Task: estimate the r²SCAN result for FLaPRu (P4/nmm).
Answer: magnetization 0.044 T and degree of spin polarisation at the Fermi energy 16 %

Task: estimate the r²SCAN result for Fe8Hf3W (R3m).
Answer: magnetization 1.13 T and degree of spin polarisation at the Fermi energy 6 %

Task: estimate the r2SCAN+U+rVV10 result for Cl6CsTl2V (R-3).
Answer: magnetization 0.075 T

Q: What does r2SCAN+rVV10 give for KO8Os2 (P-1)?
A: The magnetization is 0.068 T and the degree of spin polarisation at the Fermi energy is 99 %.

Q: What does r²SCAN give for MnNi14Cu (P4/mmm)?
A: The magnetization is 0.91 T and the degree of spin polarisation at the Fermi energy is -70 %.

Task: estimate the r²SCAN result for Ce3NS3 (Pnma).
Answer: magnetization 0.21 T and degree of spin polarisation at the Fermi energy 91 %

Task: estimate the r²SCAN result for CoIrNi (Cmcm).
Answer: magnetization 1.10 T and degree of spin polarisation at the Fermi energy -48 %

Q: What does r2SCAN+U give for Ca2MnO5Zn (Cmc21)?
A: The magnetization is 0.33 T.

Q: What does r²SCAN give for MgPd8Pt2 (C2/m)?
A: The magnetization is 0.090 T and the degree of spin polarisation at the Fermi energy is -19 %.

Q: What does r2SCAN+rVV10 give for Cr3PdTe8 (R-3m)?
A: The magnetization is 0.29 T and the degree of spin polarisation at the Fermi energy is 17 %.

Q: What does r²SCAN give for CsCuO8Ru2 (R-3)?
A: The magnetization is 0.11 T and the degree of spin polarisation at the Fermi energy is 100 %.

Q: What does r²SCAN give for Ni (P63/mmc)?
A: The magnetization is 0.81 T and the degree of spin polarisation at the Fermi energy is -78 %.
As measured, Ni (fcc, Fm-3m) has a saturation magnetisation of 0.608 T (bulk).

Q: What does r²SCAN give for NiInHfS3 (P-1)?
A: The magnetization is 0.094 T and the degree of spin polarisation at the Fermi energy is -93 %.

Q: What does r2SCAN+U give for Cd2Fe3O8 (C2)?
A: The magnetization is 0.15 T.

Task: estimate the r²SCAN result for BNi2Rh4Sn2 (I4/mmm).
Answer: magnetization 0.092 T and degree of spin polarisation at the Fermi energy -66 %

Q: What does r2SCAN+U give for Ce4Mn4O11 (Pm)?
A: The magnetization is 0.19 T.

Q: What does r²SCAN give for AsIn2Ni8 (P4/mmm)?
A: The magnetization is 0.044 T and the degree of spin polarisation at the Fermi energy is -61 %.

Task: estimate the r2SCAN+U result for IrNiO4 (I41md).
Answer: magnetization 0.20 T and degree of spin polarisation at the Fermi energy 35 %

Q: What does r²SCAN give for Ag2Pd3 (R-3m)?
A: The magnetization is 0.10 T and the degree of spin polarisation at the Fermi energy is -51 %.

Task: estimate the r²SCAN result for Ni2RhPt (P4/mmm).
Answer: magnetization 0.71 T and degree of spin polarisation at the Fermi energy -63 %

Task: estimate the r2SCAN+U result for CrF6In2Rb (Pnnm).
Answer: magnetization 0.19 T

Q: What does r2SCAN+U give for Br4Cl2In2U (C2/m)?
A: The magnetization is 0.073 T.

Task: estimate the r²SCAN result for Al4CaIr2Ni (R-3m).
Answer: magnetization 0.055 T and degree of spin polarisation at the Fermi energy 23 %

Q: What does r2SCAN+U+rVV10 give for Cl4Cs2Cu (Pnma)?
A: The magnetization is 0.026 T.
As measured, Cl4Cs2Cu (tetragonal layered, I4/mmm) has a saturation moment per atom of 0.1557 μB (in the basal plane, 2 K, SQUID magnetization).

Q: What does r²SCAN give for Au2La6NPt (P21/c)?
A: The magnetization is 0.018 T and the degree of spin polarisation at the Fermi energy is -7 %.

Q: What does r2SCAN+U give for SrMn3(P2O7)2 (P21/c)?
A: The magnetization is 0.22 T.

Q: What does r²SCAN give for HfTi3Bi3 (R-3)?
A: The magnetization is 0.23 T and the degree of spin polarisation at the Fermi energy is -2 %.

Task: estimate the r²SCAN result for Ag4F7Mg (C2/m).
Answer: magnetization 0.073 T and degree of spin polarisation at the Fermi energy -77 %

Q: What does r2SCAN+U give for AmNpO3 (Pnma)?
A: The magnetization is 1.48 T.

Q: What does r²SCAN give for EuO8PoV2 (I-4m2)?
A: The magnetization is 0.49 T.

Q: What does r²SCAN give for Ni3Pt2 (P21/m)?
A: The magnetization is 0.54 T and the degree of spin polarisation at the Fermi energy is -55 %.

Task: estimate the r²SCAN result for Sc5Si3 (I4/mcm).
Answer: magnetization 0.083 T and degree of spin polarisation at the Fermi energy 60 %